Calculated properties

Q: What does hybrid DFT (HSE06) give for trigonal Ce2N2Se(10-11) surface [P-3m1] (t_film = 6.1 Å)?
A: The mean distance to the closest neighbouring atom is 2.263 angstrom, the slab thickness d between the centres of the outermost atoms is 4.658 angstrom and the shortest interatomic distance is 2.021 angstrom.

Task: estimate the DFT-PBEsol result for a neutral magnesium vacancy defect (Vac_Mg) (site 1 of 2) in tetragonal Y3Mg2 [P4/mmm] (40-atom simulation cell).
Answer: mean density of states in a window of roughly ±0.4 eV centred on EF 1.225 states/eV per atom

Task: estimate the r²SCAN+rVV10 result for a sheet of monoclinic NbSe2I2 [C2/m] (2 monolayers).
Answer: CBM depth below vacuum 4.11 eV

Task: estimate the EAM (force field) result for WFePt2 [P4/mmm].
Answer: cell volume per atom 14.7 Å^3/atom

Q: What does PBEsol+DMFT give for W substituting for Nb in Zr3NbC2N2 [R-3m] (1 in 4)?
A: The largest lasting magnetic moment of any d shell in the paramagnetic regime is 0.037 Bohr magnetons and the maximum short-time (τ = 0) d-shell moment is 1.654 Bohr magnetons.

Task: estimate the SOGGA11-X result for lutetium at the bismuth position (Lu_Bi) in rhombohedral double perovskite TaBiBa2O6 (1 of 4 replaced).
Answer: calculated maximum bandgap in the neighbourhood of the Fermi energy 5.579 eV and calculated occupied-unoccupied gap 5.579 eV
In the lab, TaBiBa2O6 (R-3) shows a band gap of 3.2 eV (film, 40 nm, optical absorption).

Q: What does PBEsol+SOC give for a neutral uranium antisite on the barium site (U_Ba) in double perovskite ZnUBa2O6 (40-atom simulation cell) (remark: doubtful: the moment doesn't fit the electron count, so bands are partly filled on this k-mesh)?
A: The total spin magnetic moment of the cell is 3.058 Bohr magnetons, the maximum site-projected spin moment is 1.157 Bohr magnetons and the maximum on-site orbital magnetic moment (absolute value) is 1.525 Bohr magnetons.

Q: What does DFT-PBEsol give for ruthenium at the antimony position (Ru_Sb) in famatinite (Cu3SbS4) (1 of 4 replaced)?
A: The mean density of states in a window of roughly ±0.4 eV centred on EF is 0.359 states/eV per atom.

Task: estimate the DFT (r2SCAN) result for hexagonal Ga5Sr(11-20) surface [P6/mmm] (t_film = 6.8 Å).
Answer: work function 3.55 eV

Task: estimate the optB88-vdW result for a neutral Ba vacancy in Ba2PdZn3Ga4 [P-4m2] (30-atom cell, from the pure elements) (remark: doubtful: it includes the strain energy of another functional's geometry).
Answer: formation energy 3.01 eV

Task: estimate the r²SCAN+SOC result for tetragonal La2O(110) surface [P4/mmm] (t_film = 5.1 Å).
Answer: work function 2.33 eV

Task: estimate the DFT (r2SCAN) result for a neutral nitrogen vacancy defect (Vac_N) (site 6 of 6) in trigonal Al3Ga2ScN6 [P3m1] (36-atom simulation cell).
Answer: average outward displacement of the defect's nearest neighbors -0.061 angstrom and maximum host-atom displacement 0.085 angstrom

Q: What does DFT (r2SCAN) give for the (110) surface of Zr2InAl [Pmmm] (5.0 Å film)?
A: The mean density of states in a window of roughly ±0.2 eV centred on EF is 1.167 states/eV per atom.

Q: What does DFT-PBEsol give for orthorhombic Ga3AlCd4Y4 [Imm2]?
A: The mean density of states in a window of roughly ±0.4 eV centred on EF is 0.576 states/eV per atom.

Task: estimate the DFT (r2SCAN) result for the (11-20) surface of Ta4SnC2As [P-6m2] (6.5 Å film).
Answer: calculated band-gap energy 0.00 eV

Task: estimate the DFT (r2SCAN) result for orthorhombic Rh2Zr(100) surface [Pnma] (t_film = 5.5 Å).
Answer: work function 3.79 eV

Task: estimate the vdW-DF-cx result for a (11-20) film of SnTi2N (ca. 8 Å thick, in the ordered crystal's own setting, outermost Sn sites occupied by Si).
Answer: mean density of states in a window of roughly ±0.2 eV centred on EF 0.613 states/eV per atom, spin polarisation in the vicinity of the Fermi level -1.93 % and maximum site-projected spin moment 0.083 Bohr magnetons

Q: What does BEEF-vdW give for a sheet of monoclinic Bi2NiF8 [C2/m] (1 layer thick) (remark: not the ground state)?
A: The maximum site-projected spin moment is 1.697 Bohr magnetons.

Task: estimate the DFT (r2SCAN) result for monoclinic InAgSeSO8 [Cm] (remark: doubtful: two programs disagree under PBEsol).
Answer: Hill-averaged Poisson ratio 0.290

Q: What does hybrid DFT (HSE06) give for MgCd3Zn2O6 [Cm]?
A: The calculated maximum bandgap in the neighbourhood of the Fermi energy is 1.818 eV and the calculated occupied-unoccupied gap is 1.818 eV.

Task: estimate the DFT (LDA) result for a neutral tellurium vacancy defect (Vac_Te) (site 1 of 2) in triclinic La6GeP2Te3 [P-1] (36-atom simulation cell).
Answer: mean density of states in a window of roughly ±0.4 eV centred on EF 0.424 states/eV per atom

Q: What does r²SCAN+D3(BJ) give for a sheet of monoclinic Sn2ZrHf2S10 [Cm] (2 monolayers)?
A: The cleaving energy is 0.32 J m-2.

Task: estimate the hybrid DFT (HSE06) result for S substituting for Te (site 5 of 7) in Cd4Hg3Te7 [C2] (1 in 14).
Answer: cell parameter a 6.520 angstrom, b lattice parameter 45.49 angstrom, unit-cell parameter c 4.611 angstrom, average distance from the dopant site to its 4 nearest neighbors 2.601 angstrom and ΔV_atom/V_atom -2.265 %

Task: estimate the hybrid DFT (HSE06) result for rhombohedral Mn4SiGe3 [R3].
Answer: magnetic moment 1.26 Bohr magnetons per atom

Q: What does DFT (r2SCAN) give for rhombohedral Al2CuNi2(11-20) surface [R3m] (t_film = 9.3 Å)?
A: The mean distance to the closest neighbouring atom is 2.412 angstrom, the slab thickness d between the centres of the outermost atoms is 8.305 angstrom and the shortest interatomic distance is 2.308 angstrom.

Task: estimate the DFT-PBEsol result for trigonal Sn6Au3Pd [P3m1].
Answer: stiffness matrix element C33 122.7 GPa, stiffness matrix element C44 19.86 GPa, Hill-averaged Poisson ratio 0.395, speed of sound (longitudinal, polycrystalline) 3.329 km/s, transverse wave speed cT in a polycrystalline solid 1.388 km/s and elastic-constant Debye temperature TD 163.9 K

Q: What does r²SCAN+SOC give for Sc5SbSe5 [C2/m] (remark: doubtful: it includes the strain energy of another functional's geometry)?
A: The formation enthalpy is -1.78 eV per atom.

Q: What does MACE-MPA-0 (machine-learned potential) give for orthorhombic Sn8AgCu [C222]?
A: The maximum zone-centre vibrational frequency of the computational cell is 132.2 cm-1 and the AgSn4–CuSn4 mixing energy (Ccce endmembers as reference) is 1.148 meV atom⁻¹.

Q: What does DFT-PBEsol give for nickel at the cadmium position (Ni_Cd) in cinnabar-type CdTe [P3121] (1 of 12 replaced) (remark: doubtful)?
A: The substitutional energy is 1.53 eV.

Q: What does OFR2 give for a neutral sulfur vacancy defect (Vac_S) in hexagonal Sc4MgC2S [P-6m2] (32-atom simulation cell)?
A: The mean density of states in a window of roughly ±0.4 eV centred on EF is 0.583 states/eV per atom.

Task: estimate the DFT (r2SCAN) result for a neutral aluminum vacancy defect (Vac_Al) in orthorhombic AlAu3Y4 [Pmm2] (32-atom simulation cell).
Answer: average outward displacement of the defect's nearest neighbors -0.041 angstrom and maximum host-atom displacement 0.151 angstrom

Task: estimate the optB86b-vdW result for orthorhombic RhIr2(001) surface [Immm] (t_film = 16.2 Å) (remark: doubtful: it includes the strain energy of another functional's geometry).
Answer: surface energy σ 3.56 J m-2